| Compound | Space group | System | measured | Method | Result |
|---|---|---|---|---|---|
| BaTiGa4 | P6/mmm | - | - | PET-OMat-S (machine-learned potential) | elastic tensor component C44 38.08 GPa; VRH Poisson's ratio 0.289; polycrystalline longitudinal sound velocity 3.893 km/s; polycrystalline transverse sound velocity 2.122 km/s; θD from the mean sound velocity 250.8 K |
| tetragonal RuAl2 | I4/mmm, no. 139 | - | RuAl2 (orthorhombic TiSi2 type, Fddd): Debye temperature = 520 K (ceramic, from elastic constants, ultrasonic pulse echo) | DFT-PBEsol | elastic tensor component C44 172.8 GPa; VRH Poisson's ratio 0.213; polycrystalline longitudinal sound velocity 7.449 km/s; polycrystalline transverse sound velocity 4.499 km/s; θD from the mean sound velocity 619.1 K |
| rhombohedral TiNbCGe | R3m, no. 160 | - | - | PET-MAD-S 1.6 (machine-learned potential) | elastic tensor component C44 81.51 GPa; VRH Poisson's ratio 0.273; polycrystalline longitudinal sound velocity 6.057 km/s; polycrystalline transverse sound velocity 3.385 km/s; θD from the mean sound velocity 467.0 K |
| tetragonal CoCuAl2 | P4/mmm, no. 123 | - | - | PET-OMat-S (machine-learned potential) | elastic tensor component C44 111.3 GPa |
| cubic TaIr3 | Pm-3m, no. 221 | at the lattice parameters of ZrIr3 | - | DFT-PBE | elastic tensor component C44 217.4 GPa; VRH Poisson's ratio 0.221; polycrystalline longitudinal sound velocity 5.058 km/s; polycrystalline transverse sound velocity 3.028 km/s; θD from the mean sound velocity 398.1 K |
| rhombohedral Hg2Zn3S2Se3 | R3m, no. 160 | - | - | Stillinger-Weber (force field) | elastic tensor component C44 24.22 GPa; VRH Poisson's ratio 0.327; polycrystalline longitudinal sound velocity 4.050 km/s; polycrystalline transverse sound velocity 2.051 km/s; θD from the mean sound velocity 238.4 K |
| rhombohedral ordered HgS0.5Te0.5 | R3m, no. 160 | - | - | Stillinger-Weber (force field) | elastic tensor component C44 16.15 GPa; VRH Poisson's ratio 0.356; polycrystalline longitudinal sound velocity 3.004 km/s; polycrystalline transverse sound velocity 1.419 km/s; θD from the mean sound velocity 154.7 K |
| face-centered cubic Pd | - | - | C44 = 72 GPa (single crystal) | DFT-PBE | elastic tensor component C44 65.13 GPa |
| w-AlN | - | at the lattice parameters of GaN | unstrained AlN (P63mc): longitudinal speed of sound = 10.72 km/s (ceramic, hot pressed, 2 um grains, 1% voids), transverse speed of sound = 6.396 km/s (single crystal, average of measured single-crystal elastic constants); unstrained AlN (hexagonal, P63mc): Poisson's ratio = 0.25 (ceramic), Debye temperature = 903 K (from elastic constants, from single-crystal elastic constants); unstrained AlN (wurtzite, P63mc): C44 = 120 GPa (300 K) | PET-MAD-S 1.6 (machine-learned potential) | elastic tensor component C44 108.1 GPa; VRH Poisson's ratio 0.172; polycrystalline longitudinal sound velocity 10.09 km/s; polycrystalline transverse sound velocity 6.349 km/s; θD from the mean sound velocity 925.2 K |
| trigonal HgZnSSe | P3m1, no. 156 | - | - | Stillinger-Weber (force field) | elastic tensor component C44 23.83 GPa; VRH Poisson's ratio 0.325; polycrystalline longitudinal sound velocity 4.011 km/s; polycrystalline transverse sound velocity 2.043 km/s; θD from the mean sound velocity 236.3 K |
| trigonal Zn3STe2 | P3m1, no. 156 | - | - | Stillinger-Weber (force field) | elastic tensor component C44 25.58 GPa; VRH Poisson's ratio 0.329; polycrystalline longitudinal sound velocity 4.890 km/s; polycrystalline transverse sound velocity 2.468 km/s; θD from the mean sound velocity 279.9 K |
| InY3Al2N6 | P3m1 | - | - | PET-MAD-S 1.6 (machine-learned potential) | elastic tensor component C44 42.91 GPa; VRH Poisson's ratio 0.346; polycrystalline longitudinal sound velocity 6.447 km/s; polycrystalline transverse sound velocity 3.127 km/s; θD from the mean sound velocity 423.6 K |
| B2 ZrRu | Pm-3m | - | melting point = 2403 K | DFT-PBEsol | elastic tensor component C44 68.35 GPa; melting temperature 2290 K; VRH Poisson's ratio 0.313; polycrystalline longitudinal sound velocity 5.757 km/s; polycrystalline transverse sound velocity 3.004 km/s; θD from the mean sound velocity 390.0 K |
| V | Im-3m | - | C44 = 43 GPa (bcc, single crystal, 300 K, adiabatic), Poisson's ratio = 0.36 (commercial-purity metal), longitudinal speed of sound = 6.017 km/s (polycrystal, ultrasonic), transverse speed of sound = 2.8 km/s (isotropic average of ultrasonic elastic constants of Katahara et al.), Debye temperature = 390 K (bcc, 298 K, calorimetric) | WC | elastic tensor component C44 19.32 GPa; VRH Poisson's ratio 0.420; polycrystalline longitudinal sound velocity 6.092 km/s; polycrystalline transverse sound velocity 2.258 km/s; θD from the mean sound velocity 324.7 K |
| wurtzite MgO | - | - | MgO (Fm-3m): Debye temperature = 945 K (300 K, from elastic constants); MgO (rock salt, Fm-3m): Poisson's ratio = 0.18 (293 K), longitudinal speed of sound = 9.67 km/s (300 K, Hill average of single-crystal constants, ultrasonic pulse), transverse speed of sound = 6.04 km/s (polycrystal) | PET-MAD-S 1.6 (machine-learned potential) | elastic tensor component C44 63.28 GPa; VRH Poisson's ratio 0.330; polycrystalline longitudinal sound velocity 7.812 km/s; polycrystalline transverse sound velocity 3.937 km/s; θD from the mean sound velocity 577.5 K |
| trigonal ordered Sc0.5In0.5N | P3m1, no. 156 | pressure: 5 GPa | - | DFT-PBEsol | elastic tensor component C44 50.85 GPa; polycrystalline transverse sound velocity 2.786 km/s; θD from the mean sound velocity 385.7 K |
| rhombohedral ordered CdSe0.5Te0.5 | R3m, no. 160 | - | - | Stillinger-Weber (force field) | elastic tensor component C44 22.51 GPa; VRH Poisson's ratio 0.281; polycrystalline longitudinal sound velocity 3.701 km/s; polycrystalline transverse sound velocity 2.042 km/s; θD from the mean sound velocity 216.3 K |
| ScTi6Mo | P-6m2 | - | - | PET-OMAD-S (machine-learned potential) | elastic tensor component C44 23.90 GPa |
| rhombohedral Li2TaNbO6 | R-3, no. 148 | - | - | SevenNet-l3i5 (machine-learned potential) | elastic tensor component C44 95.79 GPa; VRH Poisson's ratio 0.244; polycrystalline longitudinal sound velocity 6.593 km/s; polycrystalline transverse sound velocity 3.838 km/s; θD from the mean sound velocity 569.3 K |
| zinc-blende CoN | - | - | - | DFT-PBEsol | elastic tensor component C44 68.51 GPa; ħω_p (directional average) 7.573 eV; ρ0λ averaged over transport directions 4.779 10⁻¹⁶ Ω m²; VRH Poisson's ratio 0.408; polycrystalline longitudinal sound velocity 7.331 km/s; polycrystalline transverse sound velocity 2.888 km/s |
| trigonal AuCuSn2 | P-3m1, no. 164 | - | - | PET-OMAD-S (machine-learned potential) | elastic tensor component C44 36.41 GPa |
| tetragonal ordered Hf0.8Zr0.2C | I4/mmm, no. 139 | - | - | PET-OMat-S (machine-learned potential) | elastic tensor component C44 151.2 GPa; VRH Poisson's ratio 0.212; polycrystalline longitudinal sound velocity 6.304 km/s; polycrystalline transverse sound velocity 3.813 km/s; θD from the mean sound velocity 538.7 K |
| rock-salt TiN | Fm-3m | - | C44 = 163 GPa (cubic), Poisson's ratio = 0.25, longitudinal speed of sound = 9.4 km/s (Brillouin scattering), transverse speed of sound = 5.72 km/s (Brillouin scattering), Debye temperature = 636 K (B1, calorimetric, computed per mole of metal atoms, not per mole of all atoms, low-temperature specific heat) | DFT-PBE | elastic tensor component C44 163.9 GPa; VRH Poisson's ratio 0.226; polycrystalline longitudinal sound velocity 9.886 km/s; polycrystalline transverse sound velocity 5.883 km/s; θD from the mean sound velocity 912.0 K |
| rhombohedral KNa4AuSb2 | R-3m, no. 166 | - | - | SevenNet-0+D3(BJ) (machine-learned potential) | elastic tensor component C44 3.76 GPa; VRH Poisson's ratio 0.381; polycrystalline longitudinal sound velocity 2.658 km/s; polycrystalline transverse sound velocity 1.165 km/s; θD from the mean sound velocity 129.7 K |
| trigonal ordered Si0.5Ge0.5 | P3m1, no. 156 | - | - | Tersoff (force field) | elastic tensor component C44 49.71 GPa |
| tetragonal ordered Ge0.2Si0.8C | I-4m2, no. 119 | - | - | PET-OMat-S (machine-learned potential) | elastic tensor component C44 217.5 GPa |
| L12 ScAl3 | - | - | Poisson's ratio = 0.201 | DFT-PBEsol | elastic tensor component C44 75.57 GPa; VRH Poisson's ratio 0.184; polycrystalline longitudinal sound velocity 7.823 km/s; polycrystalline transverse sound velocity 4.867 km/s; θD from the mean sound velocity 622.4 K |
| tetragonal Fe3PtCo2 | P4/mmm, no. 123 | - | - | PET-OMat-S (machine-learned potential) | elastic tensor component C44 106.2 GPa; VRH Poisson's ratio 0.325; polycrystalline longitudinal sound velocity 5.170 km/s; polycrystalline transverse sound velocity 2.635 km/s; θD from the mean sound velocity 380.6 K |
| rhombohedral ordered AlP0.6Sb0.4 | R3m, no. 160 | - | - | PET-OMat-S (machine-learned potential) | elastic tensor component C44 30.56 GPa; VRH Poisson's ratio 0.271; HV (empirical estimate) 5.173 GPa; polycrystalline longitudinal sound velocity 5.816 km/s; polycrystalline transverse sound velocity 3.261 km/s; θD from the mean sound velocity 373.1 K |
| tetragonal LiCuBr2 | P4/mmm, no. 123 | - | - | SevenNet-l3i5 (machine-learned potential) | elastic tensor component C44 17.76 GPa |
| rhombohedral B2NP | R3m, no. 160 | - | - | DFT-PBEsol | elastic tensor component C44 177.7 GPa |
| trigonal Ti4In2CN | P-3m1, no. 164 | - | - | MACE-MPA-0 (machine-learned potential) | elastic tensor component C44 71.41 GPa |